Computed values

hybrid DFT (HSE06) gives LiRbSe (No. 129) a calculated band-gap energy of 3.4 eV.
DFT (r2SCAN) gives La2Mn2Si2N (P42/nmc) a net magnetization of 0.0 μB/atom.
DFT (r2SCAN) predicts that Zr2TaNb (Cmmm) has an E_f of 0.2 eV per atom.
r2SCAN+U predicts that Mn3Co2O8 (No. 12) has a largest atom-resolved magnetic moment of 2.81 Bohr magnetons, a net magnetization of 0.26 T and a min(E_non-FM) − EFM of -0.6 meV per magnetic atom.
r2SCAN+rVV10 gives Pd2K3RbC4 (No. 6) a density of 3.21 g/cc, an energy above the lowest-energy combination of other phases of 7 meV atom⁻¹ and an atomisation energy per atom of 4.36 eV per atom.
DFT (PBEsol) gives GaFeSr2O5 (No. 46) a net magnetization of 0.0 μB/atom.
r2SCAN+rVV10 predicts that NbTlO4 (No. 13) has an E_f of -2.1 eV per atom.
DFT (PBE) predicts that Cu4SrAs2 (No. 166) has an E_f of -0.3 eV per atom.
DFT (PBE) gives Co3Sc2Sb2 (No. 160) a mean atomic volume of 16 Å^3/atom.
DFT (r2SCAN) predicts that GaCo3 (No. 221) has an E_f of 0.0 eV per atom.
r2SCAN+rVV10 predicts that Cs3As11 (No. 1) (no spin) has an E_f of -0.4 eV per atom.
r2SCAN+rVV10 predicts that BiSrO2Cl (No. 123) has an E_f of -2.2 eV per atom.
DFT (r2SCAN) gives Th2NaO3F3 (No. 143) an E_f of -3.9 eV per atom.
r2SCAN+rVV10 predicts that LuGdS3 (No. 63) has an E_f of -2.4 eV per atom.
r2SCAN+rVV10 gives Hf2RhIrBi2 (P-4m2) an E_f of -0.7 eV per atom.
DD-r2SCANH with spin-orbit coupling gives Sn2GaKSe6 (No. 1) a DD-r2SCANH minimum direct gap minus fundamental gap of 0.02 eV.
DFT (r2SCAN) predicts that TlZnCl3 (Pnma) has a net magnetization of 0.0 μB/atom.
DFT (r2SCAN) predicts that BiYAg2S4 (No. 166) has a mean atomic volume of 22 Å^3/atom.
DFT (r2SCAN) gives Cu3KTe2 (No. 12) a density of 5.74 g/cc, an energy above the lowest-energy combination of other phases of 22 meV atom⁻¹ and an atomisation energy per atom of 3.24 eV per atom.
DFT (r2SCAN) gives Cu2GeSe3 (No. 146) an E_f of -0.2 eV per atom. When Cu2GeSe3 (Cc) is measured, the formation enthalpy is -173.9 kJ/mol (powder, 298 K, EMF with a solid Cu+ electrolyte).
DFT (r2SCAN) gives Li11Fe2N7 (C2) a density of 2.60 g/cc, an energy above the lowest-energy combination of other phases of 69 meV atom⁻¹ and an atomisation energy per atom of 3.46 eV per atom.
DFT (r2SCAN) gives Zn4RbSbAs2 (No. 123) a density of 5.39 g/cc, an energy above the lowest-energy combination of other phases of 19 meV atom⁻¹ and an atomisation energy per atom of 2.19 eV per atom.
DFT (r2SCAN) predicts that MnThPN (No. 129) has a largest atom-resolved magnetic moment of 3.70 Bohr magnetons, a net magnetization of 0.00 T and a min(E_non-FM) − EFM of -509 meV per magnetic atom.
DFT (r2SCAN) predicts that LaCo (R-3m) has a density of 6.75 g/cc, an atomisation energy per atom of 4.14 eV per atom and a DOS at the Fermi level of 0.79 per eV per atom.
hybrid DFT (HSE06) gives IrSbTe (Pca21) a calculated minimum direct energy gap of 1.38 eV.
PBEsol's harmonic phonons predicts that KNa2Sb (Fm-3m) has a zero-point correction to Eg excluding lattice expansion of -38 meV and an electron–phonon renormalisation of the band gap at 300 K without thermal expansion of -74 meV.
HSEsol predicts that LaGeCl7 (P-3) has a calculated minimum direct energy gap of 5.98 eV, a density of 2.02 g/cc and an energy above the lowest-energy combination of other phases of 63 meV atom⁻¹.
DFT (PBE) predicts that VIrO4 (No. 113) has a calculated band-gap energy of 0.0 eV.
DFT (r2SCAN) gives ceria (CeO2) (No. 225) an αV/3 at 300 K (r2SCAN, full QHA) of 11.4 ×10⁻⁶ K⁻¹ and a proportion of the expansion from positive-γ modes canceled by negative-γ modes at 300 K in r²SCAN of 0.0 %. Experimentally, it has a linear thermal expansion coefficient of 11.58 10⁻⁶/K (ceramic, 293 to 1123 K, dilatometry).
DFT (r2SCAN) gives Ba2Fe2Al2H13 (P312) a mean atomic volume of 10 Å^3/atom.
r2SCAN+U gives Ni3LiK2O8 (No. 166) a net magnetization of 0.1 μB/atom.
DFT (PBE) predicts that ScTi2Nb (Fm-3m) has a density of 5.17 g/cc, an energy above the lowest-energy combination of other phases of 136 meV atom⁻¹, an atomisation energy per atom of 5.28 eV per atom and a DOS at the Fermi level of 1.80 per eV per atom.